With DFT (r2SCAN), we obtain for FeCl2 in R-3m an electronic density of states near the Fermi level (within about 0.2 eV) of 0.701 states/eV per atom, an average band velocity magnitude at EF of 1.665 10⁵ m/s, a spin polarisation near the Fermi level of -100 % and a largest local magnetic moment (spin contribution) of 3.608 μB. Experiment gives FeCl2 (R-3m) an ordered moment of 4.5 μB (for Fe, neutron diffraction).